DFT results

| Crystal | Symmetry | System | Functional | Remark | Result | lab value |
|---|---|---|---|---|---|---|
| Ba2YInSe5 | Cmc21 | +1.5% biaxial strain in the (001) plane | r²SCAN | - | unit-cell edge length a 4.353 Å; unit-cell parameter b 19.28 Å; lattice parameter c 13.24 Å; mass density 5.221 g cm⁻³; mean NN distance 2.817 Å; min. Se–1NN distance 2.529 Å | Ba2YInSe5 (Cmc21): a = 4.252, b = 18.74, c = 13.271 Å (153 K, diffraction, on the paper's own axes) |
| Pb2LiRbCl6 | P4/mmm | - | HSE06@PBE | - | calculated direct band gap 2.233 eV | - |
| La2PtAuAl6 | Cm | at 1 GPa | r²SCAN | doubtful | DOS within ~0.2 eV of E_F 0.342 states/eV per atom | - |
| ZnCoO3 | R-3 | +0.5% [0001] uniaxial strain | GGA-PBEsol | - | average strain perpendicular to the loading direction -0.126 % | - |
| Zr2Se3S3 | - | sheet, +2% biaxial strain in its plane | GGA-PBE | doubtful | CBM depth below vacuum 4.63 eV | - |
| ZnSiN2 | P3m1 | +2% biaxial strain in the (11-20) plane | GGA-PBE | - | unit-cell edge length a 3.110 Å; lattice parameter c 5.377 Å; mass density 4.549 g cm⁻³; mean NN distance 1.799 Å; min. Zn–1NN distance 1.967 Å; longest Zn–neighbour distance in the first coordination sphere 2.193 Å | - |
| WC-type niobium mononitride | - | - | DFT-LDA | without LO-TO splitting | top zone-centre optical mode 560 cm⁻¹ | - |
| GaInAlN3 | I4mm | - | GGA-PBE | doubtful: the gap is so narrow that the bands may be crossed or inverted | calculated direct band gap 1.330 eV | - |
| tetragonal strontium tungsten oxide | - | - | HSE06@PBE | - | calculated band-gap energy 6.35 eV | - |
| GaB2N2P | P3m1 | at 10 GPa | GGA-PBEsol | - | cell volume per atom 9.4 A^3/atom | - |
| SiTi | Fm-3m | - | DFT-LDA | without LO-TO splitting | top zone-centre optical mode 420 cm⁻¹ | - |
| HgAc4LiGe2 | R-3m | +2% [0001] uniaxial strain | GGA-PBEsol | - | cell volume per atom 29.7 A^3/atom | - |
| LiPbTiH6 | I-4m2 | - | GGA-PBE | - | unit-cell edge length a 5.288 Å; lattice parameter c 7.477 Å; mass density 4.258 g cm⁻³; mean NN distance 1.933 Å | - |
| CuAu-ordered Ga2AsSb | P-4m2 | - | MACE-MPA-0 (machine-learned potential) | without LO-TO splitting | top zone-centre optical mode 226 cm⁻¹ | - |
| In2O3 | Pbca | - | GGA-PBE | - | unit-cell edge length a 5.589 Å; unit-cell parameter b 5.779 Å; lattice parameter c 16.17 Å; mass density 7.063 g cm⁻³; mean NN distance 2.156 Å; min. O–1NN distance 2.138 Å | In2O3 (bcc, Ia-3): density = 7.18 g/cm³ |
| BCT-zinc(II) oxide | - | - | vdW-DF | - | cell volume per atom 13.4 A^3/atom | ZnO (P63mc): volume = 11.90 Å³/atom (293 K, diffraction) |